Simulation summary

## pilsenite (Bi4Te3)
DFT-LDA results
average volume per atom: 32.9 A^3/atom
measured: volume = 34.22 Å³/atom (diffraction)

## AlGaO3 (space group R3c)
PET-OMat-S (machine-learned potential) results
average volume per atom: 9.4 A^3/atom

## Co2NiPt5Si8 (space group Cm), +1% uniaxial strain parallel to [100]
MACE-MPA-0 (machine-learned potential) results
average volume per atom: 14.0 A^3/atom

## calcium metatantalate (space group P42/mnm), (100) biaxial strain, ε = +2.4%
DFT (PBE) results
average volume per atom: 13.2 A^3/atom
measured: unstrained CaTa2O6 (Pnma): volume = 12.41 Å³/atom (diffraction)

## HgZnTe2 (space group R3m), +2.4% biaxial strain in the (0001) plane
DFT (PBE) results
average volume per atom: 34.6 A^3/atom

## BaSnHf2O6 (space group P4/mmm), at 10 GPa
DFT (PBEsol) results
average volume per atom: 13.3 A^3/atom

## CN3V4 (space group P3m1)
r2SCAN meta-GGA results
average volume per atom: 10.8 A^3/atom

## CN3Nb2Ta2 (space group P3m1), (0001) biaxial strain, ε = +1.5%
PET-OMat-S (machine-learned potential) results
average volume per atom: 11.2 A^3/atom

## In2AlAs2Sb (space group P3m1)
PET-MAD-S 1.6 (machine-learned potential) results
average volume per atom: 28.5 A^3/atom

## Ge2N2O (space group Cmc21)
DFT (PBE) results
average volume per atom: 14.4 A^3/atom
measured: volume = 13.68 Å³/atom (diffraction)

## α-tin(II) oxide (space group P4/nmm), (001) biaxial strain, ε = +0.8%
PBE+D3(BJ) results
average volume per atom: 17.7 A^3/atom
measured: unstrained SnO (P4/nmm): volume = 17.46 Å³/atom (diffraction)

## Ba2GeS6V (space group P-3m1)
DFT (PBEsol) results
average volume per atom: 21.9 A^3/atom

## ordered MgSn0.5Ge0.5O3 (space group R3)
SevenNet-l3i5 (machine-learned potential) results
average volume per atom: 10.9 A^3/atom

## CdIr4 (space group R-3m), (0001) biaxial strain, ε = +1.5%
DFT (PBEsol) results
average volume per atom: 15.2 A^3/atom

## Ag2CoSn (space group Pm)
SevenNet-0 (machine-learned potential) results
remark: doubtful: it relaxed to a cell whose proportions differ from the given one's by over 8%
average volume per atom: 17.8 A^3/atom

## beta-copper monochloride, (0001) biaxial strain, ε = -3%
DFT-LDA results
average volume per atom: 17.7 A^3/atom
measured: unstrained CuCl (P63mc): volume = 21.25 Å³/atom (diffraction)